Calculated properties

- Sc3C2 [P-3m1]: OFR2 volume 16 Å³/atom
- ordered Mg₀.₅Zn₁.₅Pt [P6/mmm, hexagonal]: rev-vdW-DF2 volume 16 Å³/atom
- anti-Ruddlesden–Popper Ca4As2O [I4/mmm]: PET-OMAD-S (machine-learned potential) volume 22 Å³/atom
- In₂AlBAs₄ [Amm2, orthorhombic]: PBEsol volume 23 Å³/atom
- Ag₅Sn [P6̄2m, hexagonal]: r2SCAN+D3(BJ) volume 18 Å³/atom
- SnGeSi [P3̄m1, trigonal]: PET-OMAD-S (machine-learned potential) volume 25 Å³/atom
- MoPt2-type VPt2 [Immm], -2.25% biaxial strain in the (010) plane: PET-OMAD-S (machine-learned potential) volume 14 Å³/atom; vs expt.: unstrained VPt2 (Immm): volume 14.39 Å³/atom (diffraction)
- ordered LiMg₀.₅Cd₀.₅Sb [P4̄m2, tetragonal]: SG4 volume 24 Å³/atom
- HfTiNbCu [P4mm, tetragonal]: vdW-DF3-opt1 volume 17 Å³/atom
- GaAl₂As₃ [P3m1, trigonal]: PBEsol+D3 volume 23 Å³/atom
- InGa₃Al₂N₆ [C222, orthorhombic]: Hartree-Fock volume 12 Å³/atom
- ordered Mg₀.₂Cd₀.₈S [R3m, rhombohedral], biaxial ε∥ = -1.2%, (112̄0) plane: PET-MAD-S 1.6 (machine-learned potential) volume 25 Å³/atom
- WAlO4 [Cmmm]: r2SCAN-L volume 10 Å³/atom; vs expt.: WAlO4 (C2/m): volume 9.78 Å³/atom (diffraction)
- Sb₂S₂Se [R3̄m, rhombohedral], biaxial ε∥ = -0.75%, (0001) plane: r2SCAN+D3(BJ) volume 25 Å³/atom
- ordered Hg₀.₂Zn₀.₈S₀.₂Se₀.₈ [I4̄m2, tetragonal]: r2SCAN+rVV10 volume 23 Å³/atom
- gray As, -3% [112̄0] uniaxial strain: r2SCAN+D3(BJ) (remark: doubtful) volume 22 Å³/atom; vs expt.: unstrained As (R-3m): volume 21.33 Å³/atom (78 K, diffraction)